First-principles data

Calculations on PbMg₄SeTe₄ (space group I4/mmm) with r2SCAN meta-GGA yield a calculated band gap of 0.9 eV.
With MACE-MPA-0 (machine-learned potential), we obtain for perovskite YRuO₃ (+2.4% equibiaxial strain in (010)) a lowest optical phonon frequency at Γ (imaginary shown as negative) of 69.25 cm⁻¹.
With GAM, we obtain for ZrNi₂Si₂ (space group I4/mmm) (-2.25% equibiaxial strain in (110)) a cell volume per atom of 13 Å³/atom. Measurements on unstrained ZrNi2Si2 (I4/mmm) find a volume of 13.61 Å³/atom (diffraction).
With DFT (PBEsol), we obtain for Zr₃P₂O₃ (space group Cmcm) a lowest optical phonon frequency at Γ (imaginary shown as negative) of -249.7 cm⁻¹.
With r2SCAN meta-GGA, we obtain for Mg4ZnS3Se2 (space group R3m) (+1% biaxial strain in the (0001) plane) a lattice parameter along the a axis of 4.084 Å, a lattice parameter c of 49.22 Å, a mass per unit volume of 2.920 g/cc, a nearest-neighbor distance averaged over all atoms of 2.448 Å, a shortest S–neighbor distance in the first coordination shell of 2.338 Å and a longest center-to-vertex distance in the S coordination polyhedron of 2.479 Å.
With r2SCAN meta-GGA, we obtain for ordered ScAl₀.₂₅Ga₀.₇₅ (space group Cm) (pressure: 5 GPa) (remark: without LO-TO splitting) an ω_max(Γ) of 366 cm⁻¹.
With PET-OMat-S (machine-learned potential), we obtain for Ti₂RuCu (space group Fm3̄m) a lowest optical phonon frequency at Γ (imaginary shown as negative) of 134.9 cm⁻¹.
With r2SCAN+rVV10, we obtain for Hf₂MnFeRu₄ (space group I4/mmm) a cell volume per atom of 15 Å³/atom.
With evGW@r2SCAN, we obtain for ScSeCl (space group F-43m) an optical absorption threshold at 10 per micron of 4.044 eV, a reflectance (589 nm) of 19.39 %, a refractive index at 589 nm of 2.573, an imaginary part of the refractive index at 589 nm of 0.000, a refractive index at 193 nm of 1.545 and an imaginary part of the refractive index at 193 nm of 2.156.
Calculations on TiMo₂Mn (space group F4̄3m) with DFT (PBEsol) yield a calculated band gap of 0.0 eV.
Calculations on CdSiN₂ (space group I4̄2d) (-1.5% equibiaxial strain in (001)) with PET-OMAD-S (machine-learned potential) yield a cell volume per atom of 12 Å³/atom.
With HISS, we obtain for AgIn₄AlTe₈ (space group P4̄2m) a calculated band gap of 1.4 eV.